Computed values

Compound	Space group	Method	Remark	Result	experiment
Na2SrSnSe4	#42	G0W0 with the Bethe-Salpeter equation (from r2SCAN)	estimated for the indirect exciton, with the direct one at 3.04 eV	calculated optical gap by G0W0 and the Bethe-Salpeter equation 2.69 eV	-
RbIO3	#160	G0W0 with the Bethe-Salpeter equation (from r2SCAN)	-	calculated optical gap by G0W0 and the Bethe-Salpeter equation 4.59 eV; energy of the lowest direct exciton by G0W0 and the Bethe-Salpeter equation 4.59 eV; calculated binding energy of the exciton that the optical gap counts 0.52 eV	band gap 4.0 eV (powder)
Sr2SnSeS3	#40	G0W0 with the Bethe-Salpeter equation (from r2SCAN)	-	calculated optical gap by G0W0 and the Bethe-Salpeter equation 3.60 eV; energy of the lowest direct exciton by G0W0 and the Bethe-Salpeter equation 3.63 eV; calculated binding energy of the exciton that the optical gap counts 0.39 eV	-
TlBa2NbO6	#225	G0W0 with the Wannier-Mott model (from r2SCAN)	estimated for the indirect exciton, with the direct one at 4.01 eV, and with the binding by the Wannier-Mott model	calculated optical gap by G0W0 and the Bethe-Salpeter equation 3.86 eV	-